Computed values

| Compound | Symmetry | System | Method | Result | experimental value |
|---|---|---|---|---|---|
| monoclinic Al2GaIn3P2As4 | Pm | - | PET-MAD-S 1.6 (machine-learned potential) | ΔEf -0.46 eV atom⁻¹ | - |
| orthorhombic ordered NiGe0.5Si0.5 | Pmc2_1 | (010) surface plane, 16.9 Å film | DFT (PBE) | work function φ 4.07 eV | - |
| monoclinic GeSiN2O | P2_1 | - | r²SCAN+D3(BJ)-ATM | mean atomic volume 12.7 Å3/atom | - |
| hexagonal AuYGe | P6_3mc | - | DFT (PBE) | calculated electronic band gap 0.00 eV | band gap 0 eV (a metal, no gap) |
| orthorhombic ordered Si0.5Ge0.5 | Iba2 | (100) surface plane, 6.8 Å film, hydrogen-capped | DFT-LDA | E_vac − E_VBM 4.40 eV | - |
| orthorhombic ordered Si1.5Ge0.5C | Pmm2 | neutral Si-site vacancy (site 3 of 4), 24-atom cell | revPBE | N(E) within ~0.4 eV of EF 0.182 states/eV per atom | - |
| orthorhombic AuAgF4 | Fmmm | - | r2SCAN meta-GGA | lattice parameter a 8.066 Å; b-axis lattice constant 8.067 Å; c-axis length 10.77 Å | - |
| hexagonal MoP | - | (11-20) surface plane, 9.7 Å film | optB86b-vdW | N(E) within ~0.2 eV of EF 0.907 states/eV per atom | - |